Q: What does r²SCAN+U give for K3NiF6 (I4/mmm)?
A: The volume per atom is 16.0 Å3/atom.

Task: estimate the r²SCAN+rVV10 result for Tl3VO4 (I-43m).
Answer: volumetric mass density 8.15 g cm⁻³ and E_coh 4.54 eV per atom

Task: estimate the r²SCANh result for the barium cadmium oxide BaCdO2 (Pnma, no. 62).
Answer: volume per atom 16.8 Å3/atom
Measurements on it find a volume of 16.86 Å³/atom (diffraction).

Q: What does HSE06 give for the potassium hafnium arsenide K2HfAs2 (Ibam, no. 72)?
A: The theoretical band gap is 1.26 eV.